Calculated properties

rutile SnO2 (P42/mnm) by SCAN => average volume per atom 12.1 Å³/atom [experiment: volume 11.92 Å³/atom (diffraction)]
BrI2Li2Na (I4/mmm, No. 139), at 4 GPa by hybrid DFT (HSE06) => average volume per atom 23.4 Å³/atom
Ga2S3 (Cm, No. 8) by DFT-PBEsol => average volume per atom 23.5 Å³/atom [experiment: Ga2S3 (Cc): volume 21.34 Å³/atom (294 K, diffraction)]
Cl3I (P-1, No. 2), at 4 GPa by r²SCAN+D4 => average volume per atom 25.0 Å³/atom [experiment: Cl3I (P-1) at ambient pressure: volume 29.24 Å³/atom (123 K, diffraction)]
CuHfZn (P-6m2, No. 187) by PET-OMat-S (machine-learned potential) => average volume per atom 15.9 Å³/atom
CaZn3 (Pm-3m, No. 221) by HSEsol => average volume per atom 19.7 Å³/atom
CaVO2H (P4/mmm) by DFT (r2SCAN) (remark: not the ground state; doubtful) => average volume per atom 10.2 Å³/atom
IrPtTaZn (I-4m2, No. 119) by r²SCAN+rVV10 => average volume per atom 14.8 Å³/atom
cubic antiperovskite Ca3OSn by hybrid DFT (HSE06) => average volume per atom 22.5 Å³/atom [experiment: volume 22.59 Å³/atom (diffraction)]
TiSi4TaC6 (P3m1), +2.4% biaxial strain in the (10-10) plane by DFT-PBEsol => average volume per atom 11.8 Å³/atom
O12Si2Y5 (C2/m, No. 12) by hybrid DFT (HSE06) => average volume per atom 12.1 Å³/atom
Ga2InN4Sc (Cm, No. 8) by PET-OMat-S (machine-learned potential) => average volume per atom 11.2 Å³/atom
Y2ScInN4 (P4/mmm), +3% biaxial strain in the (001) plane by DFT-PBEsol => average volume per atom 13.8 Å³/atom
AgAlCu (I4mm, No. 107) by HSEsol => average volume per atom 14.2 Å³/atom
GeS2Se2Si (P21, No. 4) by r²SCAN+D3(BJ) => average volume per atom 25.7 Å³/atom
Cd5HgSe4Te2 (P3m1) by GAM => average volume per atom 34.1 Å³/atom
BaO7Te2Zn (Ama2, No. 40), at 7.5 GPa by BEEF-vdW => average volume per atom 13.7 Å³/atom [experiment: BaO7Te2Zn (Ama2) at ambient pressure: volume 14.12 Å³/atom (296 K, diffraction)]
CoSiV (F-43m, No. 216), +2.4% biaxial strain in the (001) plane by DFT (r2SCAN) => average volume per atom 13.4 Å³/atom [experiment: unstrained CoSiV (Pnma): volume 12.23 Å³/atom (293 K, diffraction)]
F6InTa (R-3, No. 148) by DFT-PBEsol => average volume per atom 25.4 Å³/atom
In2LaPdSi (Imm2, No. 44) by HISS => average volume per atom 21.9 Å³/atom
Al2Pd4ScTi (P4/mmm, No. 123) by BLYP => average volume per atom 16.5 Å³/atom
BaMgTe2 (R3m) by PET-MAD-S 1.6 (machine-learned potential) => average volume per atom 33.9 Å³/atom
Ge4SSeTe2 (R3m, No. 160), at 6 GPa by MS2 => average volume per atom 21.2 Å³/atom
Au2In2SbSn (R3m, No. 160) by rev-vdW-DF2 => average volume per atom 25.2 Å³/atom
Cd2HfO6Sn (R3, No. 146) by DFT-PBEsol => average volume per atom 12.5 Å³/atom
MgP4O8 (P-1) by MACE-MPA-0 (machine-learned potential) => average volume per atom 14.7 Å³/atom
Co3GaMg2 (R-3m, No. 166) by DFT-PBEsol => average volume per atom 13.5 Å³/atom
CN2Na2 (C2/m, No. 12) by DFT-PBEsol => average volume per atom 12.9 Å³/atom
S3SbTl3 (Cm, No. 8) by DFT (LDA) => average volume per atom 28.9 Å³/atom
Co2Zn2Ge (P-3m1), -2.4% uniaxial strain along [11-20] by optPBE-vdW => average volume per atom 13.8 Å³/atom
BaCaSr2Te4 (P2/m, No. 10), +1% biaxial strain in the (100) plane by DFT-PBEsol => average volume per atom 36.7 Å³/atom
P2Ru3Ti2 (R3m, No. 160) by hybrid DFT (HSE06) => average volume per atom 13.9 Å³/atom